Simulation summary

Within r2SCAN+rVV10, CoNi7Si4 (P-3m1, #164) (at 20 GPa) is found to have a mean atomic volume of 10 A^3/atom.
ordered TiSi0.5Ge0.5 (Pmmm, #47) (at 10 GPa) was studied in optB88-vdW, where its mean atomic volume equals 14 A^3/atom.
Within GGA-PBE, Sn4Ge3 (C2/m, #12) is found to have a mean atomic volume of 25 A^3/atom.
ScBa2TaO6 (Amm2, #38) was studied in r²SCAN, where its mean atomic volume equals 14 A^3/atom.
Within GGA-PBE, ordered CdS0.25Se0.25Te0.5 (Pm, #6) (at 1.5 GPa) is found to have a mean atomic volume of 31 A^3/atom.
ordered Ge0.25Si0.75O2 (Immm, #71) was studied in MACE-MPA-0 (machine-learned potential), where its mean atomic volume equals 8 A^3/atom.
Within PBE+U, CaNi2P2O8 (P-3) is found to have a mean atomic volume of 14 A^3/atom.
In experiments on Ag (Fm-3m), the volume is 17.05 Å³/atom (293 K, diffraction). Ag (Fm-3m) was studied in GGA-PBE, where its mean atomic volume equals 18 A^3/atom.
Experimentally, unstrained CdSe (P63mc) has a volume of 28.05 Å³/atom (diffraction). wurtzite cadmium(II) selenide (P63mc, #186) (-2% [0001] uniaxial strain) was studied in rev-vdW-DF2, where its mean atomic volume equals 30 A^3/atom.
Within PET-OMat-S (machine-learned potential), ordered Al0.75In0.25N (P63mc, #186) is found to have a mean atomic volume of 12 A^3/atom.
Ti2Ni2GeSi3 (Pm) (+1% biaxial strain in the (001) plane) was studied in PET-OMat-S (machine-learned potential), where its mean atomic volume equals 14 A^3/atom.
Within DFT-LDA, ordered Ga0.25Al0.75N (Cm, #8) (ε_biax = -0.75% in the (001) plane) is found to have a mean atomic volume of 10 A^3/atom.
Within GGA-PBEsol, W2MoO9 (P-3m1, #164) (+1.5% [0001] uniaxial strain) is found to have a mean atomic volume of 14 A^3/atom.
When CaS (Fm-3m) is measured, the volume is 23.03 Å³/atom (diffraction). Within r²SCAN, rock-salt calcium monosulfide (Fm-3m, #225) is found to have a mean atomic volume of 23 A^3/atom.
When HfRu (Pm-3m) is measured, the volume is 16.77 Å³/atom (diffraction). Within GGA-PBEsol, B2 HfRu (remark: doubtful) is found to have a mean atomic volume of 17 A^3/atom.
Cd2GaTaP4 (Pmm2) was studied in DFT-LDA, where its mean atomic volume equals 22 A^3/atom.
Ca2BiTaO6 (P4/mmm, #123) was studied in r²SCAN, where its mean atomic volume equals 15 A^3/atom.
In the lab, Y2O3 (Ia-3) shows a volume of 14.91 Å³/atom (diffraction). Within SevenNet-0 (machine-learned potential), yttrium(III) oxide (Y2O3) (P21/m, #11) is found to have a mean atomic volume of 14 A^3/atom.
In2AlAs2Sb (P3m1, #156) (ε_biax = -0.8% in the (0001) plane) was studied in GGA-PBEsol, where its mean atomic volume equals 28 A^3/atom.
Within PET-OMAD-S (machine-learned potential), Au3Ag3Sn2 (Pmm2, #25) is found to have a mean atomic volume of 19 A^3/atom.
TaSiCSn (Pmm2, #25) (at 5 GPa) was studied in r²SCAN, where its mean atomic volume equals 16 A^3/atom.
VCrH (Cm, #8) (ε_biax = +1.5% in the (001) plane) was studied in GGA-PBE, where its mean atomic volume equals 9 A^3/atom.
Within r²SCAN, TiNbMo2 (C2/m, #12) is found to have a mean atomic volume of 16 A^3/atom.
Measurements on unstrained InAs (F-43m) find a volume of 27.79 Å³/atom (diffraction). Within GGA-PBE, WZ indium monoarsenide (-2% [1-100] uniaxial strain) is found to have a mean atomic volume of 29 A^3/atom.
HgGeO3 (R32, #155) was studied in PBE+D3, where its mean atomic volume equals 12 A^3/atom.
Within GGA-PBEsol, Pb5SnS4Se2 (P1) is found to have a mean atomic volume of 26 A^3/atom.
Within GGA-PBEsol, ordered ZnS0.75Se0.25 (Pm, #6) is found to have a mean atomic volume of 20 A^3/atom.
Experimentally, unstrained Au (P63/mmc) has a volume of 17.77 Å³/atom (diffraction). Within GGA-PBE, hcp Au (P63/mmc) (+0.5% biaxial strain in the (11-20) plane) is found to have a mean atomic volume of 18 A^3/atom.
Within r²SCAN, InAl2AsSb2 (Cm) is found to have a mean atomic volume of 29 A^3/atom.
Within GGA-PBEsol, Ti3NbSi4 (Pmmm) is found to have a mean atomic volume of 14 A^3/atom.
In experiments on ScRu (Pm-3m), the volume is 16.43 Å³/atom (diffraction). B2 ScRu was studied in DFT-LDA, where its mean atomic volume equals 15 A^3/atom.
Within r²SCAN, TiNb2Mo5 (Cm, #8) (ε_biax = -1.6% in the (001) plane) is found to have a mean atomic volume of 16 A^3/atom.